First-principles data

DFT-LDA gives ordered In$_{0.25}$Ga$_{0.25}$Al$_{0.5}$Sb (P-4m2) a B$_0$ of 54 GPa.
DFT (PBEsol) predicts that Sc$_2$InP$_3$ (P-6m2) has a mean atomic volume of 19.3 Å3/atom.
LDA (VWN) predicts that a free-standing 2D crystal of MoPtS$_4$ has a D(E) averaged from about 0.2 eV below to about 0.2 eV above E$_F$ of 0.526 states/eV per atom.
PET-OMAD-S (machine-learned potential) predicts that NbP (I41md) (-3% uniaxial strain along [110]) (remark: without LO-TO splitting) has a highest Γ-point phonon frequency of 408 cm-1. When unstrained NbP (non-centrosymmetric body-centred tetragonal (NbAs type), I41md) is measured, the highest zone-centre phonon is 389.2 cm⁻¹ (single crystal, 300 K, polarized micro-Raman).
DFT-LDA predicts that gallium monoarsenide (GaAs) (P6$_3$/mmc) has a mean atomic volume of 18.5 Å3/atom. When GaAs (F-43m) is measured, the volume is 22.59 Å³/atom (diffraction).
BLYP predicts that Fe$_2$CoCu (I4/mmm) has a D(E) averaged from about 0.4 eV below to about 0.4 eV above E$_F$ of 0.764 states/eV per atom, a spin polarization around the Fermi energy of -37.31 % and a maximum spin magnetic moment on a single atom of 2.621 Bohr magnetons.
DFT (PBE) predicts that RuTiAl$_2$ (Fm-3m) has a formation enthalpy of -0.44 eV/atom.
DFT-LDA gives lithium indate (LiInO$_2$) (P-6m2) (remark: doubtful: the gap is so narrow that the bands may be inverted) an orientationally averaged effective hole mass (harmonic average) of 1.492 m_e.
SevenNet-0 (machine-learned potential) gives TiPdZn2 (P4/mmm) (remark: doubtful: it relaxed to a cell whose proportions differ from the given one's by over 8%) an elastic tensor component C$_{44}$ of 45.18 GPa, a Poisson's ratio (Voigt–Reuss–Hill average) of 0.403, an aggregate compressional wave velocity V$_P$ of 4.741 km/s, a transverse sound velocity v$_t$ of the polycrystalline aggregate of 1.909 km/s and a Debye characteristic temperature from elastic data of 260.0 K.
DFT (PBEsol) predicts that Mg4PbSiO8 (F-43m) (+1% biaxial strain in the (111) plane) has a mean atomic volume of 10.9 Å3/atom.
PBE+D3(BJ) predicts that CdZnGeO$_4$ (Imma) (on the lattice of CdZnSiO4) (remark: doubtful) has an orientationally averaged effective hole mass (harmonic average) of 1.530 m_e.
r2SCAN meta-GGA gives MoCoSi$_4$ (P4/mmm) a formation enthalpy of -0.24 eV/atom.
BLYP predicts that FeCoZnSi (F-43m) has a mean atomic volume of 12.8 Å3/atom.
r2SCAN meta-GGA predicts that double perovskite Ba2CoMoO6 (ε_biax = +1% in the (001) plane) (remark: doubtful: the cells may differ in a second way, such as a distortion that only some of them made, so their differences needn't come from the stated change) has a mean atomic volume of 13.1 Å3/atom. Experimentally, unstrained Ba2CoMoO6 (Fm-3m) has a volume of 13.22 Å³/atom (diffraction).
DFT (PBEsol) predicts that Ti2SiGe3 (P3m1) has a formation enthalpy of 0.38 eV/atom.
DFT (PBE) gives tetragonal Nb$_4$N$_3$ a D(E) averaged from about 0.2 eV below to about 0.2 eV above E$_F$ of 0.393 states/eV per atom.
DFT (PBE) predicts that SrHf$_7$ (Pmm2) has a lowest zone-centre optic mode frequency (negative when imaginary) of 50.22 cm-1.
HSEsol predicts that HfPtSi (Pnma) (+1.5% biaxial strain in the (001) plane, other dimensions held) has a theoretical bandgap of 0.00 eV.
PET-OMat-S (machine-learned potential) gives Pd$_3$Au$_3$Sn$_2$ (R-3m) a formation enthalpy of -0.26 eV/atom.
SevenNet-l3i5 (machine-learned potential) gives LiRu$_3$Si$_2$ (P6/mmm) a mean atomic volume of 15.8 Å3/atom.
HSE06 hybrid DFT gives a free-standing 2D crystal of molybdic oxide (MoO$_3$) (+1.6% biaxial strain in its plane) a theoretical smallest direct gap of 4.382 eV.
DFT (PBE) gives InAlO3 (Pm-3m) a D(E) averaged from about 0.2 eV below to about 0.2 eV above E$_F$ of 0.267 states/eV per atom, a G$_{VRH}$ of 81.54 GPa, a VRH Young's modulus of 212.4 GPa, an elastic tensor component C$_{11}$ of 265.6 GPa, an elastic tensor component C$_{12}$ of 136.1 GPa and an elastic tensor component C$_{44}$ of 95.11 GPa.
DFT (PBEsol) predicts that Pd$_6$Ge$_2$Si (P-6) (-2.4% biaxial strain in the (0001) plane) has a D(E) averaged from about 0.2 eV below to about 0.2 eV above E$_F$ of 0.213 states/eV per atom, a strain-induced change in total energy of 6.259 meV per atom and a mean in-plane stress σ$_∥$ (positive = tensile) of -3.183 GPa.
DFT (PBE) gives ordered Sn$_{0.25}$Si$_{0.75}$ (P-4m2) a theoretical bandgap of 0.21 eV.
SevenNet-0 (machine-learned potential) gives NaBi2 (Fd-3m) a B$_0$ of 26 GPa.
r2SCAN meta-GGA predicts that ordered W$_{0.5}$Mo$_{0.5}$N (P-3m1) has a unit-cell parameter a of 2.847 Å, a unit cell dimension c of 17.21 Å, a crystal density of 12.70 g/cm3, a mean NN distance of 2.171 Å, a shortest N–neighbor distance in the first coordination shell of 2.163 Å and a longest N–X distance (X = first-shell neighbor) of 2.201 Å.
DFT (PBE) predicts that Au$_3$In$_2$Pb (C2) has a D(E) averaged from about 0.2 eV below to about 0.2 eV above E$_F$ of 0.390 states/eV per atom.
DFT (PBE) predicts that NaCuH$_2$S$_2$ (Pccm) has an average electron effective mass of 0.34 m_e.
DFT (PBEsol) gives Sr$_2$HfSnO$_6$ (P4/mmm) a formation enthalpy of -2.87 eV/atom.
DFT (PBE) predicts that a free-standing 2D crystal of boron antimonide (BSb) has an EA of 4.18 eV.
MACE-MPA-0 (machine-learned potential) gives zinc tin trioxide (ZnSnO$_3$) (Pnma) a mean atomic volume of 11.5 Å3/atom.
DFT (PBEsol) predicts that Ba$_2$CoNiSe$_4$ (P4mm) has a net magnetic moment μ of 0.00 Bohr magnetons per atom.